DFT results

Zn4Te3S in Pmn21 by r2SCANh -> net magnetic moment 0.00 μB per atom
La<sub>3</sub>Co<sub>2</sub>NbO<sub>9</sub> in P2<sub>1</sub>/c, #14 by r2SCAN+U -> computed band gap 2.21 eV
Ru<sub>5</sub>Si<sub>3</sub> in Pbam, #55 by r²SCAN -> formation energy -0.46 eV per atom
D022 TaPt<sub>3</sub> in I4/mmm, #139 by isotropic Eliashberg theory in r2SCAN -> superconducting temperature by isotropic Eliashberg theory in r2SCAN 0.0 K
Ba<sub>3</sub>SrSi<sub>8</sub> in P-3m1, #164 by r²SCAN -> net magnetic moment 0.00 μB per atom
GaLiP₂S₆ in R3 by r²SCAN -> electronic permittivity by r2SCAN 5.51
HfTi<sub>3</sub>Ir<sub>4</sub>GeSb<sub>3</sub> in P-4m2, #115 by r²SCAN -> volume 19.2 Å³ per atom
W₂TeSeS₂ in Amm2, #38 by DD-r2SCANH with spin-orbit coupling -> excess of the least direct gap over the band gap by DD-r2SCANH 0.38 eV
c-Hf<sub>3</sub>N<sub>4</sub>, carriers: electrons by PBEsol, with the gap widened to HSE06's -> electronic permittivity with the gap widened to HSE06's 9.5, static permittivity with the gap widened to HSE06's 39.0
Cs3KPdPtC4 in Cm by r²SCAN -> computed band gap 1.60 eV
Cu<sub>3</sub>InTe<sub>2</sub>I<sub>2</sub> in P-4m2, #115 by r²SCAN -> volume 28.9 Å³ per atom
SiB<sub>4</sub>O<sub>8</sub> in I-4, #82 by Boltzmann equation in r2SCAN -> mean width of the phonons, as a share of their frequency, at 300 K by the Boltzmann equation in r2SCAN 12.93 %
ZrW<sub>2</sub>O<sub>8</sub> in C2/m, #12 by r²SCAN -> computed band gap 3.67 eV [measured: ZrW2O8 (P213): band gap 4.0 eV]
Ba<sub>9</sub>Cd<sub>4</sub>Sb<sub>8</sub>Te in Pbam, #55 by r2SCAN+rVV10 -> formation energy -1.14 eV per atom
HfTe<sub>2</sub>O<sub>8</sub> in P2<sub>1</sub>, #4 by HSE06 -> computed band gap 3.05 eV
Zn<sub>12</sub>GaAl<sub>3</sub>Sb<sub>8</sub>Te<sub>10</sub> in P2<sub>1</sub>2<sub>1</sub>2, #18 by r2SCAN+rVV10 -> computed least direct gap 0.78 eV
NiGe2 in Fm-3m by PBEsol -> shear modulus 36 GPa, Young's modulus 97 GPa
KNaAgAl3Te6 in C2/c, temperature: 300 by Boltzmann equation in PET-MAD, on a structure that the potential relaxed and DFT didn't -> mean width of the phonons, as a share of their frequency, at 300 K by the Boltzmann equation in a learned potential 10.46 %
Li<sub>3</sub>Pd<sub>2</sub>Be<sub>13</sub> in P-6m2, #187 by PBEsol -> bulk modulus 107 GPa
InGaP<sub>2</sub> in Pmc2<sub>1</sub>, #26, temperature: 300 by Boltzmann equation in r2SCAN+rVV10 -> mean lattice thermal conductivity in r2SCAN with dispersion forces at 300 K 51.6 W/(m K), lattice thermal conductivity in its worst direction at 300 K by the Boltzmann equation in r2SCAN 47.27 W/(m K), ratio of the best direction's lattice thermal conductivity to the worst's at 300 K by the Boltzmann equation in r2SCAN 1.22, mean width of the phonons, as a share of their frequency, at 300 K by the Boltzmann equation in r2SCAN 0.23 %, share of the lattice thermal conductivity that is tunnelling between modes at 300 K by the Boltzmann equation in r2SCAN 0.08 %
GaAl<sub>3</sub>As<sub>4</sub> in P3m1, #156 by r2SCAN+rVV10 -> bulk modulus 77 GPa
(10-14) Na<sub>2</sub>(N<sub>3</sub>)Cl surface in R-3m, #166 by r2SCAN+rVV10 -> ionization potential 5.86 eV
Ba4Ca2Si6O12(CN2)3N2 in P-1 by PBE0 -> computed least direct gap 5.77 eV, computed band gap with spin-orbit coupling 5.67 eV, density 3.59 g/cm³, energy above competing phases 43 meV/atom
Ni8Pt in Immm, (103) surface by r²SCAN -> work function 4.94 eV
Cu<sub>2</sub>HgGeTeS<sub>3</sub> in Cm, #8 by r²SCAN -> volume 21.9 Å³ per atom
Sb4Se5S in R3m, temperature: 600, bands: hse06, carriers: holes, doping: 19 by AMSET without the carriers' screening of phonons (r2SCAN's bands fitted to HSE06's, with spin-orbit coupling) -> Seebeck coefficient with 10¹⁹ holes per cm³ at 600 K by AMSET 307 μV/K, peak power factor with holes at 600 K by AMSET 10.4 μW/(cm K²), peak power factor with holes at 600 K by AMSET along the best axis 11.7 μW/(cm K²), ratio of the best axis's peak power factor with holes at 600 K by AMSET to the worst axis's at that doping 1.5, peak figure of merit with holes at 600 K for an assumed lattice 0.38
Li<sub>2</sub>Ti<sub>3</sub>Fe<sub>2</sub>Co<sub>2</sub>Ge<sub>3</sub> in Imm2, #44 by r2SCAN+rVV10 -> shear modulus 114 GPa, Young's modulus 281 GPa
NaBi<sub>3</sub> in Pm-3m, #221 by PBEsol with the coupling to phonons -> Sommerfeld coefficient γ 14.29 mJ/(mol K²)
(210) AgMgBeAlTe<sub>4</sub> surface in Pc, #7 by r²SCAN -> surface energy 0.33 J/m²
(NO)(AsF<sub>6</sub>) in P1, #1 by r2SCAN+rVV10 -> volume 12.1 Å³ per atom
La3Ni2B2N3 in I4/mmm, (112) surface, no spin by r²SCAN -> surface energy 0.98 J/m²
Sc7Se3S5 in R3m, (01-12) surface by r²SCAN -> surface energy 0.59 J/m²